| Formula | Space group | Case | Functional | Remark | Result | experiment |
|---|---|---|---|---|---|---|
| CdZn2Se3 | Cc | (101) surface | r2SCAN+rVV10 | - | surface energy 0.52 J/m2 | - |
| Ta4Rh9Pt7 | Pm | (001) surface | DFT (r2SCAN) | - | surface energy 2.40 J/m2 | - |
| HgAs$_{2}$ | #164 | - | r2SCAN+rVV10 | - | bulk modulus 27 GPa | - |
| Al$_{4}$Sb$_{2}$Te$_{3}$ | #44 | - | G0W0 from r2SCAN | - | calculated band gap by G0W0 2.04 eV | - |
| CsTaWN4 | P-3m1 | - | hybrid DFT (HSE06) | - | calculated least direct gap 2.46 eV | - |
| Cu$_{2}$Al | #63 | (021) face | DFT (r2SCAN) | - | work function 4.67 eV | - |
| Li₂ThI₆ | P3̄1c, no. 163 | (101̄0) facet, slab: large | the study of adsorption in HSE06 (starting from r2SCAN+rVV10's structures) | - | adsorption energy of CO by HSE06 -0.18 eV | - |
| Ba3TiSnS7 | P63 | - | hybrid DFT (HSE06) | - | calculated band gap 1.35 eV | - |
| ilmenite-type TiSnO$_{3}$ | #148 | - | DFT (r2SCAN) | - | net magnetic moment 0.00 μB/atom | - |
| ZrGa$_{2}$Al | #139 | - | DFT (r2SCAN) | - | bulk modulus 108 GPa | - |
| AgSbSeS | #62 | - | hybrid DFT (HSE06) | - | calculated least direct gap 1.88 eV | - |
| Ti$_{3}$Os$_{2}$Bi$_{2}$ | #139 | - | DFT (r2SCAN) | - | formation energy -0.44 eV/atom | - |
| WPt$_{2}$ | #194 | - | DFT (r2SCAN) | - | bulk modulus 271 GPa | - |
| Zn$_{2}$SnGeN$_{4}$ | #31 | - | DFT (r2SCAN) | - | shear modulus 85 GPa; Young's modulus 217 GPa | - |
| Na$_{3}$Zn$_{4}$InF$_{12}$ | #204 | - | r2SCAN+rVV10 | - | bulk modulus 88 GPa | - |
| Ni$_{3}$Rh$_{2}$AgGa$_{4}$Bi | #63 | - | DFT (r2SCAN) | - | net magnetic moment 0.00 μB/atom | - |
| CuScTi2S6 | Cm | no spin | DFT (r2SCAN) | - | density 3.38 g/cm³; cohesive energy 4.98 eV/atom | - |
| MgWO4 | Cmmm | - | r2SCAN+U | - | volume 11.1 Å³/atom | MgWO4 (P2/c): volume 10.98 Å³/atom (diffraction) |
| double perovskite LiBa$_{2}$IO$_{6}$ | - | - | hybrid DFT (HSE06) | - | calculated band gap 4.21 eV | - |
| Ba2TiGe2O8 | P4bm | - | DFT (r2SCAN) | - | density 4.79 g/cm³; energy above competing phases 11 meV/atom; cohesive energy 5.68 eV/atom | density 4.89 g/cm³ (fresnoite type, powder, X-ray) |
| Ni$_{3}$CoO$_{4}$ | #65 | - | r2SCAN+U | - | net magnetic moment 0.12 μB/atom | - |
| CsInB$_{2}$N$_{2}$ | #194 | - | DFT (r2SCAN) | - | density 3.32 g/cm³; energy above competing phases 37 meV/atom; cohesive energy 5.14 eV/atom; states at Fermi level 0.20 per eV per atom | - |
| PbBiVO5 | C2/m | - | hybrid DFT (HSE06) | - | calculated band gap 3.70 eV | - |
| Cr9Si2O15(CH3)2(BO3) | P-1 | - | r2SCAN+U+rVV10 | - | exfoliation energy 5.0 meV/Å² | - |
| V$_{2}$O$_{5}$ (divanadium pentoxide) | #176 | - | r2SCAN+D4 | - | volume 14.8 Å³/atom | V2O5 (Pmmn): volume 12.80 Å³/atom (292 K, diffraction) |
| Fe$_{3}$B$_{2}$ | #127 | - | DFT (r2SCAN) | - | volume 8.8 Å³/atom | - |
| NaBaHfSbO$_{6}$ | #11 | (110) face | DFT (r2SCAN) | may be polar | surface energy 1.29 J/m2 | - |
| Ti2ReAl | Fm-3m | - | DFT (PBEsol) | - | net magnetic moment 0.00 μB/atom | - |
| YRh$_{2}$ | #194 | - | DFT (r2SCAN) | - | formation energy -0.76 eV/atom | YRh2 (Fd-3m): formation enthalpy -196.2 kJ/mol (powder, direct synthesis calorimetry at 1473 K) |
| SnTe | R3m | - | hybrid DFT (HSE06) | - | calculated least direct gap 0.34 eV | SnTe (NaCl type, Fm-3m): band gap 0.18 eV (300 K) |
| PdIn | #12 | $\mathrm{H_{i}}$ center | DFT (r2SCAN) | - | binding energy of one added H atom -0.42 eV; volume that one added H atom takes up 4.3 Å³; change of the cell's net moment with one H atom added 0.00 μB | - |
| Ni$_{13}$Si$_{3}$ | #229 | (111) face | DFT (r2SCAN) | - | work function 4.96 eV | - |